Calculated properties

Within vdW-DF-cx, rhombohedral quicksilver is found to have a heat of formation of 0.01 eV per atom.
The (311) surface of Pt5B2 in C2/c was studied in r2SCAN, where its E_surf equals 1.47 J/m2.
Within r2SCAN, Pr3Hg8 in R-3m is found to have a heat of formation of -0.49 eV per atom.
BaSrZrNbO₆ in P4mm was studied in r2SCAN, where its plasma frequency for light polarized along a equals 3.24 eV, its b-axis plasma energy ħω_p equals 3.24 eV and its c-axis plasma energy ħω_p equals 0.35 eV.
Within r2SCAN+U, Ba₂MnTeO₆ in Fm-3m is found to have a highest magnetic moment on any atom of 4.22 Bohr magnetons, a saturation magnetic polarisation J_s of 0.00 T and an energy of the lowest non-ferromagnetic order relative to the ferromagnetic state of -31 meV per magnetic atom. In experiments on it, the ordered moment is 4.34 μB (for Mn, 2.1 K, neutron powder diffraction).
Within r2SCAN+rVV10, Cu₂HgSnTe₃Se in Cm is found to have a magnetic moment per atom of 0.00 Bohr magnetons per atom.
Within G0W0 from r2SCAN, Y₂Ir₂Sn in C2/c is found to have a τ_e at 2 eV (G₀W₀) of 5.5 fs, a G0W0 electron inelastic mean free path at 2 eV of 2.0 nm, a G0W0 electron inelastic mean free path at 5 eV of 0.4 nm, a τ_h at 2 eV (G₀W₀) of 5.8 fs and a hole λ_inel (2 eV, G₀W₀) of 1.3 nm.
AuInTe₂ in C2/c was studied in DD-RSH-CAM with spin-orbit coupling, where its calculated lowest direct band-to-band transition energy minus band gap in DD-RSH-CAM equals 0.00 eV.
Within r2SCAN+DMFT at 600 K with a fixed double counting, paramagnetic, with an assumed rate for phonons, Fe5Pd in P4/mmm (double counting: fixed, bands: r2scan, kelvin: 600) is found to have an electrical resistivity at 600 K from dynamical mean-field theory of 87 micro-ohm cm and a DMFT Seebeck coefficient at 600 K of -4.1 μV K⁻¹.
Within r2SCAN+rVV10, the (0 0 1) surface plane of In₂SnS in I-42d is found to have an E_surf of 0.60 J/m2.
Within r2SCAN, Y₃C₂ in C2/m is found to have a heat of formation of -0.41 eV per atom.
AlGeP in P3m1 was studied in ensemble Monte Carlo (on r2SCAN's valleys corrected by HSE06), where its electron v_d at 100 kV/cm, 600 K equals 0.62 10⁷ cm/s.
tin sesquiselenide (Sn₂Se₃) in Pnma (temperature: 300, bands: hse06, carriers: electrons, doping: 19) was studied in r2SCAN's bands fitted to HSE06's (with spin-orbit coupling), where its HSE06+SOC band gap of the bands used equals 0.46 eV.
Fe5Sn in P-3m1 was studied in r2SCAN, where its average volume per atom equals 13.1 Å^3/atom.
Within r2SCAN+rVV10, Ag₂MgSnS₄ in P-42m is found to have a bulk modulus K of 60 GPa.
The (01-11) surface plane of Ag₃In₂ in P-3m1 was studied in r2SCAN, where its vacuum work function equals 4.01 eV.